Simulation summary

Calculations on SnTi2SiO8 (#47) (at 4 gigapascals) with rigid-ion Morse (force field) yield a volume of 10 Å³/atom.
With PET-MAD-S 1.6 (machine-learned potential), we obtain for HfNi2Si2 (I4/mmm) (+2% biaxial strain in the (100) plane) a volume of 14 Å³/atom.
With r2SCAN, we obtain for CaCH2O3Cl (C2/m) (-0.5% biaxial strain in the (001) plane) a volume of 12 Å³/atom. Measurements on unstrained CaCH2O3Cl (C2/m) find a volume of 11.88 Å³/atom (diffraction).
Calculations on ordered Mg0.25Hg0.75Te (#6) with MACE-MPA-0 (machine-learned potential) yield a volume of 36 Å³/atom.
With GFN1-xTB (tight binding), we obtain for Ga3P2As (#156) a volume of 23 Å³/atom.
Calculations on TiSi2O6 (C2) with PBEsol yield a volume of 15 Å³/atom.
Calculations on VHf2CN2 (#164) with r2SCAN (remark: doubtful) yield a volume of 11 Å³/atom.
With PBE+D3, we obtain for 1T-SnS2 (uniaxial [1-100] strain of -1.2%) a volume of 23 Å³/atom.
Calculations on zinc-blende GaN with PW91 yield a volume of 12 Å³/atom. Experimentally, GaN (P63mc) has a volume of 11.52 Å³/atom (diffraction).
Calculations on GaB5N5P (#156) with r2SCAN+D3(BJ) yield a volume of 9 Å³/atom.
Calculations on Al3BSb4 (#8) with PBE yield a volume of 27 Å³/atom.
Calculations on Rh2CuP2I2 (#216) with MACE-MPA-0 (machine-learned potential) yield a volume of 22 Å³/atom.
With r2SCAN, we obtain for Ga4NPSb2 (#160) (at 1 gigapascals) a volume of 22 Å³/atom.
With PBEsol, we obtain for wurtzite ZnTe (#186) (uniaxial [0001] strain of -2%) a volume of 28 Å³/atom. Measurements on unstrained ZnTe (P63mc) find a volume of 27.59 Å³/atom (diffraction).
Calculations on CuNa2LiSe2 (#187) ((0001) biaxial strain, ε = -1%) with SevenNet-l3i5 (machine-learned potential) yield a volume of 20 Å³/atom.
Calculations on zinc-blende InP (F-43m) (+2.4% uniaxial strain along [001]) with PBE+D3(BJ) yield a volume of 26 Å³/atom. Measurements on unstrained InP (F-43m) find a volume of 25.03 Å³/atom (diffraction).